DFT results

formula	symmetry	case	theory	result	measured
Al$_{2}$SrSi$_{2}$	#164	uniaxial strain ∥ [0001]: -1%	PBEsol	cell length a 4.185 Å; unit cell dimension c 7.255 Å; theoretical density 2.984 g/cm^3; mean distance to the closest neighbouring atom 2.642 Å; minimum first-shell coordination distance d$_{min}$ of Al 2.522 Å; distance from aluminum to the furthest atom in its first coordination sphere 2.574 Å	unstrained Al2SrSi2 (P-3m1): a = 4.183, c = 7.41 Å (single crystal, 90 K, single-crystal diffraction)
In$_{3}$Sb$_{3}$SeTe$_{8}$	#8	(001) in-plane biaxial strain of -1.6%	PBE+D3(BJ)	cell length a 21.47 Å; unit-cell parameter b 4.193 Å; unit cell dimension c 11.15 Å; theoretical density 6.693 g/cm^3; mean distance to the closest neighbouring atom 2.918 Å; minimum first-shell coordination distance d$_{min}$ of Se 2.710 Å	-
Nb2MgPbSr2O9	P-3m1	at 20 GPa	PBE	cell length a 5.511 Å; unit cell dimension c 6.752 Å; theoretical density 6.888 g/cm^3; mean distance to the closest neighbouring atom 2.088 Å; minimum first-shell coordination distance d$_{min}$ of Mg 1.952 Å; distance from magnesium to the furthest atom in its first coordination sphere 1.952 Å	-
Zr$_{3}$CN$_{2}$	#12	ordered C2/m structure with 50% unlike-atom pairs	r2SCAN	cell length a 10.36 Å; unit-cell parameter b 4.622 Å; unit cell dimension c 6.557 Å; theoretical density 6.994 g/cm^3; mean distance to the closest neighbouring atom 2.295 Å; lattice angle β of the conventional cell 108.4 degrees	-
Mo$_{3}$ZrS$_{8}$	#25	(010) in-plane biaxial strain of +1.2%	PBE+D3(BJ)	cell length a 3.266 Å; unit-cell parameter b 11.90 Å; unit cell dimension c 5.701 Å; theoretical density 4.763 g/cm^3; mean distance to the closest neighbouring atom 2.431 Å; minimum first-shell coordination distance d$_{min}$ of Zr 2.499 Å	-
MoWSe$_{2}$Te$_{2}$	#156	(0001) in-plane biaxial strain of -0.5%	PBE+D3(BJ)	cell length a 3.364 Å; unit cell dimension c 13.20 Å; theoretical density 8.890 g/cm^3; mean distance to the closest neighbouring atom 2.594 Å; minimum first-shell coordination distance d$_{min}$ of Mo 2.532 Å; distance from molybdenum to the furthest atom in its first coordination sphere 2.703 Å	-
titanium dioxide	#154	(0001) in-plane biaxial strain of +2.4%	PBE	cell length a 5.887 Å; unit cell dimension c 6.115 Å; theoretical density 2.168 g/cm^3; mean distance to the closest neighbouring atom 1.826 Å; minimum first-shell coordination distance d$_{min}$ of Ti 1.826 Å; distance from titanium to the furthest atom in its first coordination sphere 1.826 Å	unstrained TiO2 (rutile, P42/mnm): density = 4.25 g/cm³ (synthetic)
Zr$_{2}$PbSrO$_{6}$	#25	uniaxial strain ∥ [010]: +1%	PBEsol	cell length a 4.107 Å; unit-cell parameter b 8.343 Å; unit cell dimension c 4.198 Å; theoretical density 6.618 g/cm^3; mean distance to the closest neighbouring atom 2.151 Å; minimum first-shell coordination distance d$_{min}$ of O 1.994 Å	-
anhydrite (CaSO4)	Cmcm	-0.8% biaxial strain in the (001) plane	PBEsol	cell length a 6.938 Å; unit-cell parameter b 6.134 Å; unit cell dimension c 7.021 Å; theoretical density 3.026 g/cm^3; mean distance to the closest neighbouring atom 1.627 Å; minimum first-shell coordination distance d$_{min}$ of Ca 2.347 Å	CaSO4 (Cmcm): a = 6.998, b = 6.245, c = 7.006 Å (diffraction, on the paper's own axes); unstrained CaSO4 (CaSO4 II (anhydrite), Cmcm): density = 2.96 g/cm³
14H-SiC	P3m1	-	PBE	cell length a 3.095 Å; unit cell dimension c 35.43 Å; theoretical density 3.172 g/cm^3; mean distance to the closest neighbouring atom 1.895 Å; minimum first-shell coordination distance d$_{min}$ of C 1.894 Å; distance from carbon to the furthest atom in its first coordination sphere 1.903 Å	a = 3.08, c = 35.277 Å (diffraction); SiC (phase not stated): density = 3160 kg/m³ (293 K, high purity)
orthorhombic barium metaplumbate	-	(001) in-plane biaxial strain of +0.8%	PBE	cell length a 6.181 Å; unit-cell parameter b 8.747 Å; unit cell dimension c 6.183 Å; theoretical density 7.798 g/cm^3; mean distance to the closest neighbouring atom 2.318 Å; minimum first-shell coordination distance d$_{min}$ of O 2.216 Å	BaPbO3 (Imma): a = 6.007, b = 8.476, c = 6.063 Å (diffraction, on the paper's own axes); unstrained BaPbO3 (perovskite, Pm-3m): density = 8.3 g/cm³
SnSi2C3	Cm	-0.75% biaxial strain in the (001) plane	PBE	cell length a 16.86 Å; unit-cell parameter b 3.236 Å; unit cell dimension c 5.683 Å; theoretical density 4.788 g/cm^3; mean distance to the closest neighbouring atom 1.927 Å; minimum first-shell coordination distance d$_{min}$ of Sn 2.086 Å	-
ordered Ga$_{0.2}$Al$_{0.8}$Sb	#44	-	PBEsol	cell length a 4.360 Å; unit-cell parameter b 21.77 Å; unit cell dimension c 6.151 Å; theoretical density 4.473 g/cm^3; mean distance to the closest neighbouring atom 2.662 Å; minimum first-shell coordination distance d$_{min}$ of Al 2.669 Å	-
Al$_{2}$Ga$_{2}$P$_{3}$As	#38	uniaxial strain ∥ [010]: -1.2%	PBE	cell length a 3.938 Å; unit-cell parameter b 7.777 Å; unit cell dimension c 11.17 Å; theoretical density 3.507 g/cm^3; mean distance to the closest neighbouring atom 2.386 Å; minimum first-shell coordination distance d$_{min}$ of Al 2.366 Å	-
AgCo	#187	(11-20) in-plane biaxial strain of -1%	PBEsol	cell length a 2.651 Å; unit cell dimension c 4.430 Å; theoretical density 10.18 g/cm^3; mean distance to the closest neighbouring atom 2.651 Å; minimum first-shell coordination distance d$_{min}$ of Co 2.651 Å; distance from cobalt to the furthest atom in its first coordination sphere 2.702 Å	-
V$_{2}$InYO$_{8}$	#82	-	PBEsol	cell length a 4.958 Å; unit cell dimension c 11.02 Å; theoretical density 5.318 g/cm^3; mean distance to the closest neighbouring atom 1.822 Å	-